- TiWSn₄ (No. 43), (001) in-plane biaxial strain of +3%: PBEsol calculated bandgap energy 0.00 eV
- TaSe2, sheet, +1.5% uniaxial strain along a shortest lattice vector: r²SCAN calculated bandgap energy 0.00 eV
- ordered Cd₀.₇₅Zn₀.₂₅Se (No. 6), +2.4% [100] uniaxial strain: HSE06@PBE calculated bandgap energy 1.39 eV
- 15R-ZnS: PBE calculated bandgap energy 2.04 eV; vs experiment: ZnS (zincblende, F-43m): band gap = 3.85 eV (19 K, measured value quoted from literature)
- MoIrCoNi (No. 47): TPSS calculated bandgap energy 0.00 eV
- W₂Mo₂GeSi₇ (No. 99), (001) in-plane biaxial strain of -1.2%: r²SCAN calculated bandgap energy 0.00 eV
- AlN: r²SCAN calculated bandgap energy 4.93 eV; vs experiment: band gap = 6.2 eV (wurtzite, 300 K, direct)
- ScNbO₄ (No. 115), at 10 GPa: PBE calculated bandgap energy 1.85 eV; vs experiment: ScNbO4 (P2/c): optical gap = 4.8 eV (from a fit with excitons, not a Tauc plot, at room temperature, by diffuse reflectance, on a powder)
- YHg (Pm-3m), +2% biaxial strain in the (001) plane, other dimensions held: PBEsol calculated bandgap energy 0.00 eV
- ordered HfS₁.₅Se₀.₅ (No. 8), lattice fixed to that of Mo₂S₃Se: vdW-DF-cx calculated bandgap energy 0.00 eV
- MoWO₅ (No. 107), at 15 GPa: PBE calculated bandgap energy 0.00 eV
- 1T-HfSe2 (P-3m1), at 1 GPa: HSE06 calculated bandgap energy 0.85 eV; vs experiment: HfSe2 (CdI2 type, P-3m1) at ambient pressure: band gap = 1.13 eV (indirect, optical absorption)
- La₃YO₆ (No. 6), (001) in-plane biaxial strain of -1.5%: HSE06@PBE calculated bandgap energy 5.47 eV
- ordered KCl₀.₅Br₀.₅ (No. 166), (0001) in-plane biaxial strain of -2%: PBE0@PBE calculated bandgap energy 6.60 eV
- LaBiScAlO₆ (No. 82): r²SCAN calculated bandgap energy 2.76 eV
- IrCoNi₂Al₄ (No. 47): rVV10 calculated bandgap energy 0.00 eV
- SiO2 (P6322): GLLB-SC calculated bandgap energy 9.85 eV; vs experiment: SiO2 (phase not stated): band gap = 8.6 eV
- HfNiGe₂Si₂ (No. 22): PW91 calculated bandgap energy 0.00 eV
- HfGeSi₂O₈ (No. 1): HSE06@PBE calculated bandgap energy 5.98 eV
- MnTiO₃ (No. 161), (0001) in-plane biaxial strain of +3%: mBJ calculated bandgap energy 1.95 eV
- GeSi₁₁ (No. 8): HSE06@PBE calculated bandgap energy 0.93 eV
- ScSbO₄ (No. 65), [001], [010] shear strain component = +5.4%: HSEsol calculated bandgap energy 2.96 eV
- TiPt₂PdSi₄ (No. 6): LDA calculated bandgap energy 0.00 eV
- ordered PbS₀.₅Se₀.₅, atomically thin sheet: revTPSS calculated bandgap energy 1.49 eV
- AuBiAsBr (No. 160), -1.6% [11̄00] uniaxial strain: LDA calculated bandgap energy 0.00 eV
- CdMgSe2 (P3m1): optB88-vdW calculated bandgap energy 1.33 eV
- ordered Sn₀.₀₆₂₅Ge₀.₅₆₂₅Si₀.₃₇₅ (No. 156): MS2 (remark: doubtful: so small a gap may close between the k-points) calculated bandgap energy 0.03 eV
- Rb₂MnSe₂ (No. 72), [010], [100] shear strain component = +5.4%: PBE calculated bandgap energy 1.09 eV
- Cs₂PbZnBr₆ (No. 87): LAK calculated bandgap energy 2.55 eV
- Ga₂Al₂AsP₃ (No. 42): PBE calculated bandgap energy 1.47 eV
- MgSO4 (I-4): HSE06@PBE calculated bandgap energy 7.45 eV
- ordered W₀.₇₅Mo₀.₂₅S₃ (No. 123): PBEsol calculated bandgap energy 0.00 eV